We ran Boltzmann equation in the hybrid HSE06 on ilmenite-type ZnGeO3 [R-3] and found that its relative weight of the Wigner coherence term in κ_lat at 300 K (BTE with the HSE06 hybrid functional) is 4.26 %, its κph anisotropy ratio (max/min, 300 K, HSE06-BTE) is 1.59, its smallest principal value of the lattice thermal conductivity tensor at 300 K (HSE06) is 6.38 W/m·K, its HSE06-BTE average phonon linewidth normalized by frequency at 300 K is 1.85 % and its mean phonon thermal conductivity at 300 K from Boltzmann transport with the HSE06 hybrid functional is 8.91 W/m·K.

When Ca5Al2Sb6 [Pbam, #55] is calculated with Boltzmann equation in the hybrid HSE06, the relative weight of the Wigner coherence term in κ_lat at 300 K (BTE with the HSE06 hybrid functional) is 10.84 %, the κph anisotropy ratio (max/min, 300 K, HSE06-BTE) is 2.28, the smallest principal value of the lattice thermal conductivity tensor at 300 K (HSE06) is 1.06 W/m·K, the HSE06-BTE average phonon linewidth normalized by frequency at 300 K is 2.01 % and the mean phonon thermal conductivity at 300 K from Boltzmann transport with the HSE06 hybrid functional is 1.55 W/m·K. In the lab, it shows a thermal conductivity of 1.5 W/(m K) (polycrystal, 305 K, less the electrons' part).